How well do first-principles methods describe C3H8ClNO2 (P21/c)?

Volume
- calculated, r2SCAN+rVV10: 9.18 Å³/atom
- lab: 9.75 Å³/atom (173 K, diffraction)
- lab: 9.67 Å³/atom (150 K, diffraction)